Computed values

| Crystal | Symmetry | System | experiment | Functional | Remark | Result |
|---|---|---|---|---|---|---|
| Ni₄Rh | I4/m | (101) face | - | r2SCAN | - | surface energy 2.52 J/m² |
| ThIr | Cmcm | elements: metals | - | r2SCAN | another defect is cheaper | energy of the cheapest swap of two unlike atoms 6.45 eV |
| vanadium(IV) oxide | P2₁/c | (110) face | - | r²SCAN+rVV10 | - | surface energy 0.85 J/m² |
| tantalum(III) nitride | P6₃/mmc | - | TaN (phase not stated): density = 14.4 g/cm³ | PBEsol | - | density 15.51 g/cm³; energy above competing phases 93 meV/atom; states at Fermi level 0.17 per eV per atom |
| hafnium vanadate | C2/c | interstitial helium atom (Heᵢ) | - | r2SCAN | in a cell of 20 atoms | binding energy of one added He atom -0.03 eV; volume that one added He atom takes up 1.9 Å³ |
| La₂SnOS₄ | Pbam | - | - | r²SCAN+rVV10 | - | volume 20.5 Å³ per atom |
| Ni₅PdAl₂ | P4/mmm | - | - | r2SCAN | - | volume 11.6 Å³ per atom |
| AlSF | P4₂/mmc | - | - | r2SCAN | - | bulk modulus 125 GPa |
| La5Os2Si2Sb2O3Br | P4/nmm | - | - | r²SCAN+rVV10 | - | formation energy -2.10 eV per atom |
| Li₇TaO₆ | R3 | - | - | r²SCAN+rVV10 | - | density 4.24 g/cm³; energy above competing phases 38 meV/atom; cohesive energy 5.01 eV/atom |
| K₂PdSb₂ | Cmcm | (010) face | - | r²SCAN+rVV10 | - | work function 2.17 eV |
| Mn2Cu | C2/m | - | - | r2SCAN | - | shear modulus 46 GPa; Young's modulus 118 GPa |
| 2H-VSe2 | P63/mmc | - | - | HSE06 | - | calculated band gap 0.72 eV |
| magnesium metavanadate | P1̄ | - | MgV2O6 (C2/m): volume = 11.28 Å³/atom (diffraction) | r²SCAN+U | - | volume 17.8 Å³ per atom |
| ZrTi3N4 | Pm-3m | - | - | r²SCAN+rVV10 | - | calculated band gap 0.00 eV |
| NaSnP | P6₃mc | - | - | r2SCAN | - | net magnetic moment 0.00 μB per atom |
| Cs₂Pt₂In | Immm | face: (0 0 1) | - | r²SCAN+rVV10 | - | surface energy of the lowest termination of (001) 0.20 J/m² |
| oxovanadium(V) phosphate | P4/n | - | - | r²SCAN+rVV10 | - | net magnetic moment 0.00 μB per atom |
| KCu₃₂Ag₆ | P3̄m1 | - | - | r2SCAN | - | mean surface energy of the equilibrium shape 0.61 J/m²; share of the equilibrium shape on its main form of face 67 %; flatness of the equilibrium shape 3.89; elongation of the equilibrium shape 1; formation energy of a 5 nm particle 0.152 eV per atom |
| SnO(SO4) | Pnna | - | - | HSE06 | - | calculated band gap 4.75 eV |
| Tl₄TiS₄ | P1̄ | - | - | r²SCAN+rVV10 | - | density 7.34 g/cm³; cohesive energy 3.78 eV/atom |
| Os₂IrP₆ | Pnnm | interstitial hydrogen atom (Hᵢ) | - | r2SCAN | - | binding energy of one added H atom -0.54 eV; volume that one added H atom takes up 7.6 Å³; change of the cell's net moment with one H atom added 0.00 μB |
| β-caesium tin iodide | - | (101) face | - | r²SCAN+rVV10 | - | surface energy 0.21 J/m² |
| Dy₅Lu₃Ru₂Sn₂ | F4̄3m | - | - | r2SCAN | - | volume 25.4 Å³ per atom |
| Ta₃Co₃GaSb₂ | Imm2 | - | - | r2SCAN | - | net magnetic moment 0.00 μB per atom |
| FeAsO₄·H₂O | C2/c | element: O | - | r²SCAN+U | - | energy of a vacancy of O in a face 1.51 eV |
| ScWO₄Cl | P4/nmm | - | - | r2SCAN | - | density 4.34 g/cm³; energy above competing phases -6 meV/atom; cohesive energy 6.26 eV/atom |
| Na2ZnSiSe3S | P-4m2 | - | - | HSE06 | - | calculated least direct gap 3.20 eV |
| Y2Zn | Pnma | - | - | r2SCAN | - | shear modulus 31 GPa; Young's modulus 79 GPa |
| SnBi₄Po₇ | P3̄m1 | - | - | HSE06 | - | calculated least direct gap 0.08 eV |
| LuGG garnet | - | - | optical gap = 5.53 eV (295 K, absorption onset) | HSE06 | - | calculated least direct gap 5.21 eV; calculated band gap with spin-orbit coupling 5.19 eV |
| Ti₂NbIn₂N₂ | R3m | - | - | r2SCAN | - | net magnetic moment 0.00 μB per atom |